Simulation summary

Sc₄As₃S (Cmmm)
functional: PET-MAD-S 1.6 (machine-learned potential)
volume: 19.9 Å³ per atom

ordered PtAl₀.₂₅Ga₀.₇₅ (Im3̄m)
functional: DFT (r2SCAN)
volume: 14.7 Å³ per atom

LuAl (Pm3̄m), uniaxial [001] strain of -0.8%
functional: DFT (r2SCAN)
volume: 21.3 Å³ per atom

Sc₂MoGa₅ (I4mm)
functional: r2SCAN+rVV10
volume: 16.4 Å³ per atom

Cu₂Co (P3̄m1)
functional: DFT (r2SCAN)
remark: doubtful
volume: 11.4 Å³ per atom

ZrMoNi₂Ge₄ (P4mm)
functional: MACE-MPA-0 (machine-learned potential)
volume: 15.6 Å³ per atom

NbRh5 (Cmmm), +1.2% biaxial strain in the (001) plane
functional: DFT (r2SCAN)
volume: 14.4 Å³ per atom

TaZrCrMo₃ (R3m)
functional: DFT (PBEsol)
volume: 16.4 Å³ per atom

SrCa₂Te₃ (P3̄m1)
functional: DFT (r2SCAN)
volume: 34.2 Å³ per atom

NaCaScF₆ (P3)
functional: DFT (LDA)
volume: 10.5 Å³ per atom

Sr₂CuO₃ (Immm), uniaxial [001] strain of +2%
functional: HISS
volume: 14.4 Å³ per atom
experimental value: unstrained Sr2CuO3 (Immm): volume = 14.54 Å³/atom (diffraction)

MgHg3Se2Te2 (Cmm2)
functional: GAM
volume: 34.9 Å³ per atom

TiGaSi (Cmcm), (001) plane strained biaxially by +2.4%
functional: DFT (LDA)
volume: 14.8 Å³ per atom

Cs₂RbAsF₆ (Fm3̄m), uniaxial [110] strain of +1.6%
functional: DFT (PBEsol)
volume: 20.8 Å³ per atom

Cs₂NaCdF₆ (Fm3̄m), (001) plane strained biaxially by +1.2%
functional: MS1
volume: 18.7 Å³ per atom

ordered W₀.₂₅Mo₀.₇₅Se₂ (P6̄m2), uniaxial [112̄0] strain of +0.75%
functional: rVV10
volume: 21.4 Å³ per atom

HfAl₂ (P6/mmm)
functional: PET-OMat-S (machine-learned potential)
volume: 17.7 Å³ per atom

Mg₃Rh₂Ir (Cmmm)
functional: r2SCAN+rVV10
volume: 14.6 Å³ per atom

PbGa₂S₂Se₂ (Cccm)
functional: hybrid DFT (HSE06)
volume: 25.2 Å³ per atom

TiMoS₃Se (P3m1), uniaxial [112̄0] strain of +0.75%
functional: rVV10
volume: 19.8 Å³ per atom

GeSi3 (P-6m2), -3% biaxial strain in the (0001) plane
functional: GFN1-xTB (tight binding)
volume: 21.6 Å³ per atom

Ti₄ZnInO₂ (P6̄m2), (101̄0) plane strained biaxially by +2.4%
functional: PET-OMAD-S (machine-learned potential)
volume: 13.8 Å³ per atom

Zn₃In₂O₆ (R3m), (0001) plane strained biaxially by +1.5%
functional: hybrid DFT (HSE06)
volume: 13.0 Å³ per atom

ordered Mg₀.₇₅Zn₀.₂₅O (P3m1)
functional: PBEsol+U
volume: 11.9 Å³ per atom